Simulation summary

Compound; Symmetry; Case; lab value; Functional; Debye temperature from elastic constants [K]
ZrCu2Ag3; Imm2, no. 44; -; -; MACE-MPA-0 (machine-learned potential); 302.4
Ba2Au2In; Immm; -; -; PET-MAD-S 1.6 (machine-learned potential); 147.0
Hf2ZrTiC2Si2; Pm, no. 6; 1/1 SL; -; SevenNet-l3i5 (machine-learned potential); 450.8
Cu2TlInSe4; I-4; 1 + 1 superlattice; -; PET-OMat-S (machine-learned potential); 199.2
PdTeSe; P3m1, no. 156; 1/1 SL; PdTeSe (alloy, CdI2-type 1T, Se/Te disordered, P-3m1): Debye temperature = 213 K (calorimetric, specific heat); HSE06+D3(BJ); 232.4
MgSnSbAs; Cc; -; -; PET-MAD-S 1.6+D3(BJ) (machine-learned potential); 214.2
Zr2PtCo3Si2Ge2; Pmm2, no. 25; 1/1 SL; -; MACE-MPA-0 (machine-learned potential); 356.8
ordered Ru2Si0.5Ge0.5; Pmc21, no. 26; 1/1 SL; -; MACE-MPA-0 (machine-learned potential); 435.1
Cu2C2N2SeS; P3m1, no. 156; 1/1 SL; -; MACE-MPA-0 (machine-learned potential); 242.7
Ga4P2AsSb; I-4, no. 82; -; -; SevenNet-0 (machine-learned potential); 271.6
Pd2Pt2NiCu3; P4mm, no. 99; 1/1 SL; -; DFT (PBEsol); 319.5
AlAg; P-6m2, no. 187; 1/1 SL; -; r2SCAN meta-GGA; 313.8
BaCo3Pb2; P6/mmm, no. 191; -; -; DFT (PBEsol); 266.2
Sc4Ir2CoNi; R-3m; 1 + 1 superlattice; -; r2SCAN meta-GGA; 317.5
ordered In0.5Ga0.5As; P3m1, no. 156; 3/3 SL; -; r2SCAN meta-GGA; 284.1
VAgAu; Cm, no. 8; 1/1 SL; -; PET-OMAD-S (machine-learned potential); 284.5